Crystal & Symmetry & System & Functional & Remark & Result & measured \\
\hline
cooperite (PtS) & - & under 7.5 GPa pressure & PET-OMAD-S (machine-learned potential) & - & compression modulus 173 GPa & - \\
rhombohedral Al4C3 & R-3m & +0.5% biaxial strain in the (0001) plane & PBEsol & - & softest optical mode frequency at q = 0 (negative if unstable) 168.1 cm⁻¹; ε_∞ (isotropic average) 8.145; mean long-wavelength refractive index 2.854 & unstrained Al4C3 (hexagonal, R-3m): refractive index 2.7 (at 589 nm) \\
LiBaAs & P-6m2, #187 & under 1 GPa pressure & LDA (VWN) & - & calculated electronic band gap 0.5 eV & - \\
rock-salt SrO & Fm-3m, #225 & under 6 GPa pressure & GW (G₀W₀@PBE) & - & calculated direct gap E_g,dir 4.963 eV & SrO (Fm-3m): smallest direct gap 5.79 eV (at X, at an unstated temperature, by optical measurements, on a single crystal) \\
beta-Sn & I41/amd & - & LDA & - & average volume per atom 26 Å³/atom & volume 27.05 Å³/atom (diffraction) \\
Cu3La2AlO6 & C2/m & - & r2SCAN & doubtful: the cell and its end members may not have kept one structure & energy of mixing ΔE_mix (reference states: CuAlO2 and CuLaO2, both in space group R-3m) 116.7 meV/atom & - \\
NbRuRhAl & P4mm, #99 & - & r2SCAN & - & lattice parameter along the a axis 3.007 Å; lattice parameter c 6.434 Å; crystallographic density D_x 9.245 g/cm^3; mean nearest-neighbor separation 2.614 Å & - \\
Rh2CuAl & P4/mmm, #123 & - & PBEsol & - & calculated electronic band gap 0.0 eV & - \\
Si2GeSn & P-4m2, #115 & (001) in-plane biaxial strain of -1.5%, no out-of-plane cell relaxation & B3PW91 & - & calculated electronic band gap 1.3 eV & - \\
AlBAs2 & P-4m2, #115 & under 2 GPa pressure & PBEsol & without LO-TO splitting & maximum zone-center phonon frequency (no LO-TO splitting) 617 cm⁻¹ & - \\
YScInN3 & I4mm, #107 & - & r2SCAN & doubtful: it includes the strain energy of another functional's geometry & ΔE_f -1.3 eV atom⁻¹ & - \\
wurtzite ZnO & P63mc & - & PBE & - & reciprocal of the direction-averaged inverse hole effective mass 0.436 m_e & hole mass 0.59 m_e (wurtzite, single value) \\
rock-salt CaO & Fm-3m & at 15 GPa & PBEsol & - & average volume per atom 12 Å³/atom & CaO (Fm-3m) at ambient pressure: volume 13.91 Å³/atom (diffraction) \\
Al3P2As & I-4m2 & - & PBE & doubtful & effective mass of electrons 0.33 m_e & - \\
MoRhAl2 & P4/mmm, #123 & - & r2SCAN & - & softest optical mode frequency at q = 0 (negative if unstable) 77.53 cm⁻¹ & - \\
fcc Ir & Fm-3m & +1.5% biaxial strain in the (001) plane & WC & - & basal-plane resistivity scaling figure of merit (ρ_0λ) 3.633 10⁻¹⁶ Ω m²; ρ_0 × λ (∥ c) 3.864 10⁻¹⁶ Ω m² & - \\